Calculated properties

2H-MoTe2 (P63/mmc), sheet, 2 layers | rev-vdW-DF2 | calculated lowest direct bandgap 1.055 eV; vs measured: MoTe2 (P63/mmc): smallest direct gap = 1.06 eV (roughly, as the A exciton's energy, at an unstated temperature, by spectroscopic ellipsometry, on exfoliated multilayer flakes)
Sb2SeTe2 (#160), sheet, 3-layer slab | PBE+D4 | calculated lowest direct bandgap 0.204 eV; vs measured: bulk Sb2SeTe2 (alloy, R-3m): band gap = 0.24 eV (300 K, infrared transmission)
B1 lithium chloride | LDA | calculated lowest direct bandgap 6.593 eV; vs measured: band gap = 9.5 eV (rock-salt, approximate)
ordered Ge0.5Si0.5O2(001) (#4), 21.1 Å slab | PBEsol | calculated lowest direct bandgap 2.651 eV
Cs2PtC2 (P-3m1), (11-20) surface, 11.2 Å film | PBEsol | calculated lowest direct bandgap 1.083 eV
Si2CGe(11-20) (#156), 6.9 Å slab | LDA (remark: doubtful: the gap is so narrow that the bands may be crossed or inverted) | calculated lowest direct bandgap 0.430 eV
In5AlN6 (P31m) | HSE06@PBE | calculated lowest direct bandgap 1.213 eV
Ga3AlP3As (R3m), (11-20) surface, 3.9 Å film | PBE | calculated lowest direct bandgap 2.087 eV
ordered AlP0.5As0.5 (#156) | HSEsol | calculated lowest direct bandgap 2.572 eV
ordered In0.5Ga0.5P(11-20) (#156), 8.0 Å slab | HSE06 | calculated lowest direct bandgap 2.537 eV; vs measured: bulk In0.5Ga0.5P (alloy, F-43m): band gap = 1.9 eV (295 K)
GaAl2P3 (#156) | MS2 | calculated lowest direct bandgap 2.558 eV
YSc2InN4(100) (#119), 6.9 Å slab | PBE | calculated lowest direct bandgap 0.900 eV
Sc2InN3(001) (#71), 19.2 Å slab | PBEsol | calculated lowest direct bandgap 0.443 eV
orthorhombic ZnSiN2 (Pna21), (010) surface, 9.5 Å film | HSE06 | calculated lowest direct bandgap 3.999 eV
ZrHf3O8 (Cmmm), (100) surface, 10.3 Å film | HSE06@PBE | calculated lowest direct bandgap 4.667 eV
potassium triselenide(110) (#36), 17.9 Å slab | PBE | calculated lowest direct bandgap 0.869 eV
Na3In2CoO6(010) (#12), 9.4 Å slab | r2SCAN | calculated lowest direct bandgap 1.232 eV
MgCdHgTe3(010) (#44), 4.6 Å slab | PBEsol | calculated lowest direct bandgap 1.649 eV
ordered Si0.5Ge0.5(100) (#62), slab thickness 19.6 Å, H-passivated | HSE06 | calculated lowest direct bandgap 1.109 eV
rhombohedral antimony triselenide (#166), sheet, 2-layer slab | HSE06 (remark: doubtful: the step to a band edge, which was taken from another method's bands, may not hold here) | calculated lowest direct bandgap 0.577 eV; vs measured: bulk Sb2Se3 (phase not stated): smallest direct gap = 1.17 eV (polycrystal, stoichiometric)
Li2TaNbO6 (Amm2), (010) surface, 9.8 Å film | HSE06@PBE | calculated lowest direct bandgap 5.102 eV
ordered PbSn2Se1.5Te1.5(110) (#10), 11.3 Å slab | PBE | calculated lowest direct bandgap 0.232 eV
NaZnP (#129) | PBEsol | calculated lowest direct bandgap 0.864 eV
germanium phosphide (#12), sheet, 2-layer slab | r²SCAN+rVV10 | calculated lowest direct bandgap 1.120 eV; vs measured: bulk GeP (C2/m): band gap = 0.9 eV